Simulation summary

## Co3Se4 (space group C2/m)
DFT-LDA results
volume: 14.9 Å³/atom
observed: volume = 16.40 Å³/atom (diffraction)

## KNa4Ca4(AsO4)4F (space group I-4)
r²SCAN results
volume: 13.4 Å³/atom

## NaCaSi4 (space group R-3m)
r²SCAN results
volume: 22.6 Å³/atom

## Li2BaGa2O2N2 (space group P4_2/m)
r²SCAN results
volume: 12.3 Å³/atom

## Ti10Ta5C12 (space group R3)
r²SCAN results
volume: 11.3 Å³/atom

## TlAsS2 (space group Cc)
r²SCAN results
volume: 28.8 Å³/atom
observed: TlAsS2 (P21/c): volume = 25.61 Å³/atom (diffraction)

## Mo5IrB6 (space group Amm2), no spin
r²SCAN results
volume: 10.3 Å³/atom

## ordered BeGe0.5Si0.5N2 (space group Pc)
r²SCAN results
volume: 8.8 Å³/atom